Calculated properties

Compound & Space group & Theory & Result & measured \\
\hline
Cu2ZrSe2S & C2/m & r2SCAN & conduction-band density-of-states effective mass 1.1 mₑ; effective conduction band density of states (300 K) 2.8e+19 cm⁻³; E_CB2 − E_CB1 0.61 eV; mh* 1.1 mₑ; density-of-states mass md* for holes 1.9 mₑ; effective density of states in the valence band at 300 K 6.4e+19 cm⁻³ & - \\
RbAtBr2 & R-3m, rhombohedral & r2SCAN+rVV10 & conduction-band density-of-states effective mass 0.98 mₑ; effective conduction band density of states (300 K) 2.4e+19 cm⁻³; E_CB2 − E_CB1 2.36 eV; mh* 2.9 mₑ; density-of-states mass md* for holes 4.6 mₑ; effective density of states in the valence band at 300 K 2.4e+20 cm⁻³ & - \\
Fr2PdCl6 & Fm-3m, cubic & r2SCAN+rVV10 & conduction-band density-of-states effective mass 2.1 mₑ; effective conduction band density of states (300 K) 7.6e+19 cm⁻³; E_CB2 − E_CB1 0.48 eV; mh* 3.6 mₑ; density-of-states mass md* for holes 12 mₑ; effective density of states in the valence band at 300 K 1e+21 cm⁻³ & - \\
orthorhombic NaClO4 & Cmcm, orthorhombic & r2SCAN & conduction-band density-of-states effective mass 0.61 mₑ; effective conduction band density of states (300 K) 1.2e+19 cm⁻³; E_CB2 − E_CB1 1.55 eV; mh* 5.6 mₑ; density-of-states mass md* for holes 12 mₑ; effective density of states in the valence band at 300 K 1e+21 cm⁻³ & - \\
Rb3WF8 & Cmc21, orthorhombic & r2SCAN+U & conduction-band density-of-states effective mass 20 mₑ; effective conduction band density of states (300 K) 2.2e+21 cm⁻³; ΔE to next CB (same spin) 0.00 eV; energy offset to the CBM of the other spin channel 0.59 eV; density-of-states mass md* for holes 13 mₑ; effective density of states in the valence band at 300 K 1.2e+21 cm⁻³ & - \\
AgTeO4 & Pca21, orthorhombic & r2SCAN & conduction-band density-of-states effective mass 3.8 mₑ; effective conduction band density of states (300 K) 1.9e+20 cm⁻³; ΔE to next CB (same spin) 0.00 eV; mh* 2.2 mₑ; density-of-states mass md* for holes 2.3 mₑ; effective density of states in the valence band at 300 K 8.8e+19 cm⁻³ & - \\
Ag2PdF6 & P-31m, trigonal & r2SCAN & conduction-band density-of-states effective mass 5.6 mₑ; effective conduction band density of states (300 K) 3.4e+20 cm⁻³; E_CB2 − E_CB1 0.00 eV; mh* 4.5 mₑ; density-of-states mass md* for holes 14 mₑ; effective density of states in the valence band at 300 K 1.4e+21 cm⁻³ & - \\
CsPb2VBr8 & P-1, triclinic & r2SCAN+U+rVV10 & conduction-band density-of-states effective mass 9.4 mₑ; effective conduction band density of states (300 K) 7.2e+20 cm⁻³; ΔE to next CB (same spin) 1.01 eV; mh* 4.7 mₑ; density-of-states mass md* for holes 5.0 mₑ; effective density of states in the valence band at 300 K 2.8e+20 cm⁻³ & - \\
TlCuCl2F & I4/mcm, tetragonal & r2SCAN & conduction-band density-of-states effective mass 8.5 mₑ; effective conduction band density of states (300 K) 6.2e+20 cm⁻³; ΔE to next CB (same spin) 0.00 eV; mh* 0.58 mₑ; density-of-states mass md* for holes 0.56 mₑ; effective density of states in the valence band at 300 K 1.1e+19 cm⁻³ & - \\
TmNiSb & F-43m & r2SCAN & conduction-band density-of-states effective mass 2.7 mₑ; effective conduction band density of states (300 K) 1.1e+20 cm⁻³; E_CB2 − E_CB1 1.97 eV; mh* 0.31 mₑ; density-of-states mass md* for holes 0.95 mₑ; effective density of states in the valence band at 300 K 2.3e+19 cm⁻³ & - \\
Cs5TlBr6 & C2/m, monoclinic & r2SCAN+rVV10 & conduction-band density-of-states effective mass 2.4 mₑ; effective conduction band density of states (300 K) 9.1e+19 cm⁻³; E_CB2 − E_CB1 0.20 eV; mh* 7.3 mₑ; density-of-states mass md* for holes 9.8 mₑ; effective density of states in the valence band at 300 K 7.7e+20 cm⁻³ & - \\
AlTiO3 & P1, triclinic & r2SCAN+U & conduction-band density-of-states effective mass 7.9 mₑ; effective conduction band density of states (300 K) 5.5e+20 cm⁻³; ΔE to next CB (same spin) 0.31 eV; mh* 5.6 mₑ; density-of-states mass md* for holes 7.6 mₑ; effective density of states in the valence band at 300 K 5.3e+20 cm⁻³ & - \\
RbTl2I3 & I4/mmm, tetragonal & r2SCAN+rVV10 & conduction-band density-of-states effective mass 1.2 mₑ; effective conduction band density of states (300 K) 3.4e+19 cm⁻³; E_CB2 − E_CB1 0.07 eV; mh* 0.62 mₑ; density-of-states mass md* for holes 1.7 mₑ; effective density of states in the valence band at 300 K 5.6e+19 cm⁻³ & - \\
SrPdF6 & R-3, rhombohedral & r2SCAN & conduction-band density-of-states effective mass 11 mₑ; effective conduction band density of states (300 K) 9.5e+20 cm⁻³; E_CB2 − E_CB1 0.00 eV; mh* 6.5 mₑ; density-of-states mass md* for holes 15 mₑ; effective density of states in the valence band at 300 K 1.5e+21 cm⁻³ & - \\
Cu2O & Pn-3m, cubic & r2SCAN & conduction-band density-of-states effective mass 0.94 mₑ; effective conduction band density of states (300 K) 2.3e+19 cm⁻³; E_CB2 − E_CB1 0.65 eV; mh* 1.6 mₑ; density-of-states mass md* for holes 3.7 mₑ; effective density of states in the valence band at 300 K 1.8e+20 cm⁻³ & hole mass = 0.7 m_e (cuprite, single crystal, 1.2 K, magneto-absorption up to 32 T with exciton level fit) \\
Rb(O2)3 & C2/c, monoclinic & r2SCAN & conduction-band density-of-states effective mass 2.5 mₑ; effective conduction band density of states (300 K) 1e+20 cm⁻³; ΔE to next CB (same spin) 0.05 eV; mh* 8.0 mₑ; density-of-states mass md* for holes 15 mₑ; effective density of states in the valence band at 300 K 1.4e+21 cm⁻³ & - \\
RbK2VF5 & Immm, orthorhombic & r2SCAN+U & conduction-band density-of-states effective mass 0.58 mₑ; effective conduction band density of states (300 K) 1.1e+19 cm⁻³; ΔE to next CB (same spin) 1.82 eV; density-of-states mass md* for holes 39 mₑ; effective density of states in the valence band at 300 K 6e+21 cm⁻³; ΔE to next VB (same spin) 0.02 eV & - \\
K2NiF4-type Rb2MgF4 & I4/mmm & r2SCAN & conduction-band density-of-states effective mass 0.52 mₑ; effective conduction band density of states (300 K) 9.3e+18 cm⁻³; E_CB2 − E_CB1 1.82 eV; mh* 11 mₑ; density-of-states mass md* for holes 16 mₑ; effective density of states in the valence band at 300 K 1.6e+21 cm⁻³ & - \\
CaMgF4 & P4/nbm & r2SCAN & conduction-band density-of-states effective mass 0.56 mₑ; effective conduction band density of states (300 K) 1e+19 cm⁻³; E_CB2 − E_CB1 1.75 eV; mh* 11 mₑ; density-of-states mass md* for holes 24 mₑ; effective density of states in the valence band at 300 K 3e+21 cm⁻³ & - \\
KNd(SO4)2·H2O & P21/c & r2SCAN & conduction-band density-of-states effective mass 0.73 mₑ; effective conduction band density of states (300 K) 1.6e+19 cm⁻³; E_CB2 − E_CB1 0.23 eV; mh* 18 mₑ; density-of-states mass md* for holes 12 mₑ; effective density of states in the valence band at 300 K 1e+21 cm⁻³ & - \\
GaP2O6F & C2/c, monoclinic & r2SCAN & conduction-band density-of-states effective mass 0.59 mₑ; effective conduction band density of states (300 K) 1.1e+19 cm⁻³; E_CB2 − E_CB1 1.11 eV; mh* 3.4 mₑ; density-of-states mass md* for holes 5.7 mₑ; effective density of states in the valence band at 300 K 3.4e+20 cm⁻³ & - \\
Ra2Cu2O3 & C2/m, monoclinic & r2SCAN & conduction-band density-of-states effective mass 0.85 mₑ; effective conduction band density of states (300 K) 2e+19 cm⁻³; E_CB2 − E_CB1 1.00 eV; mh* 6.4 mₑ; density-of-states mass md* for holes 16 mₑ; effective density of states in the valence band at 300 K 1.6e+21 cm⁻³ & - \\
MgGaRhO4 & P4122, tetragonal & r2SCAN & conduction-band density-of-states effective mass 2.6 mₑ; effective conduction band density of states (300 K) 1e+20 cm⁻³; E_CB2 − E_CB1 0.00 eV; mh* 4.0 mₑ; density-of-states mass md* for holes 4.4 mₑ; effective density of states in the valence band at 300 K 2.3e+20 cm⁻³ & - \\
SnTc2F8 & C2/m, monoclinic & r2SCAN+rVV10 & conduction-band density-of-states effective mass 41 mₑ; effective conduction band density of states (300 K) 6.6e+21 cm⁻³; ΔE to next CB (same spin) 0.00 eV; mh* 1.2 mₑ; density-of-states mass md* for holes 2.6 mₑ; effective density of states in the valence band at 300 K 1e+20 cm⁻³ & - \\
MnFeP4O12 & C2/c, monoclinic & r2SCAN+U & conduction-band density-of-states effective mass 25 mₑ; effective conduction band density of states (300 K) 3.2e+21 cm⁻³; ΔE to next CB (same spin) 0.00 eV; density-of-states mass md* for holes 23 mₑ; effective density of states in the valence band at 300 K 2.7e+21 cm⁻³; ΔE to next VB (same spin) 0.00 eV & - \\
K2TiTeS2 & Cmcm, orthorhombic & r2SCAN+rVV10 & conduction-band density-of-states effective mass 2.7 mₑ; effective conduction band density of states (300 K) 1.1e+20 cm⁻³; E_CB2 − E_CB1 0.49 eV; mh* 0.74 mₑ; density-of-states mass md* for holes 1.1 mₑ; effective density of states in the valence band at 300 K 3.1e+19 cm⁻³ & - \\
LiTlZnBr4 & P21/m & r2SCAN+rVV10 & conduction-band density-of-states effective mass 1.4 mₑ; effective conduction band density of states (300 K) 4.1e+19 cm⁻³; E_CB2 − E_CB1 0.26 eV; mh* 2.0 mₑ; density-of-states mass md* for holes 4.4 mₑ; effective density of states in the valence band at 300 K 2.3e+20 cm⁻³ & - \\
Ag2SnGeSe4 & Pmn21, orthorhombic & r2SCAN+rVV10 & conduction-band density-of-states effective mass 1.6 mₑ; effective conduction band density of states (300 K) 5.3e+19 cm⁻³; E_CB2 − E_CB1 0.00 eV; mh* 0.40 mₑ; density-of-states mass md* for holes 1.5 mₑ; effective density of states in the valence band at 300 K 4.8e+19 cm⁻³ & - \\
Ba2CaNpO6 & P21/c, monoclinic & r2SCAN & conduction-band density-of-states effective mass 8.6 mₑ; effective conduction band density of states (300 K) 6.4e+20 cm⁻³; ΔE to next CB (same spin) 0.00 eV; energy offset to the CBM of the other spin channel 0.09 eV; density-of-states mass md* for holes 34 mₑ; effective density of states in the valence band at 300 K 5.1e+21 cm⁻³ & - \\
K4Cu2SbAs & Amm2, orthorhombic & r2SCAN+rVV10 & conduction-band density-of-states effective mass 0.48 mₑ; effective conduction band density of states (300 K) 8.4e+18 cm⁻³; E_CB2 − E_CB1 0.37 eV; mh* 1.4 mₑ; density-of-states mass md* for holes 3.2 mₑ; effective density of states in the valence band at 300 K 1.4e+20 cm⁻³ & - \\
Sr3Ge2O7 & I4/mmm, tetragonal & r2SCAN & conduction-band density-of-states effective mass 0.40 mₑ; effective conduction band density of states (300 K) 6.4e+18 cm⁻³; E_CB2 − E_CB1 2.24 eV; mh* 2.7 mₑ; density-of-states mass md* for holes 4.9 mₑ; effective density of states in the valence band at 300 K 2.7e+20 cm⁻³ & - \\
ZnTa2O6 & P42/mnm, tetragonal & r2SCAN & conduction-band density-of-states effective mass 5.1 mₑ; effective conduction band density of states (300 K) 2.8e+20 cm⁻³; E_CB2 − E_CB1 0.00 eV; mh* 2.1 mₑ; density-of-states mass md* for holes 2.0 mₑ; effective density of states in the valence band at 300 K 7.2e+19 cm⁻³ & - \\